Calculated properties

Calculations on gamma-GaSe in R3m (+1.6% uniaxial strain along [1-100]) with HSE06+D3 (remark: doubtful: two programs disagree under rev-vdW-DF2) yield a theoretical E_gap of 1.75 eV. Experimentally, unstrained GaSe (R3m) has a band gap of 2.0 eV.

With PBEsol+D3(BJ), we obtain for GeSiC₂ in P6̄m2 (+0.5% uniaxial strain along [11-20]) a theoretical E_gap of 1.54 eV.

Calculations on In₃AlAs₃Sb in Pmm2 (at 1 GPa) with hybrid DFT (HSE06) yield a theoretical E_gap of 0.57 eV.

Calculations on Cs₂RbSbF₆ in R3 with hybrid DFT (HSE06) yield a theoretical E_gap of 5.82 eV.

Calculations on In₂Ge₂Ga₂Te₅Se in Amm2 with HISS yield a theoretical E_gap of 0.00 eV.

With DSH, we obtain for Ba₂SeTe in R3̄m a theoretical E_gap of 2.98 eV.

Calculations on rubidium tin hydride (RbSnH) in P2₁/m (on the lattice of KSnH) with HISS+SOC yield a theoretical E_gap of 1.17 eV.

Calculations on Ti2CuAl3 in Pm with hybrid DFT (HSE06) yield a theoretical E_gap of 0.00 eV.

With hybrid DFT (HSE06), we obtain for potassium rubidium bismuth fluoride (K₂RbBiF₆) in R3 (+1% biaxial strain in the (11-20) plane) a theoretical E_gap of 6.25 eV.

Calculations on Sr2Ge in Fm-3m with MN12-SX yield a theoretical E_gap of 0.77 eV.

With DFT (LDA), we obtain for Ti2CuPd5 in I4/mmm (-2.4% biaxial strain in the (001) plane) a theoretical E_gap of 0.00 eV.

Calculations on A15 Cr₃Pt (at 6 GPa) with DFT (r2SCAN) yield a theoretical E_gap of 0.00 eV.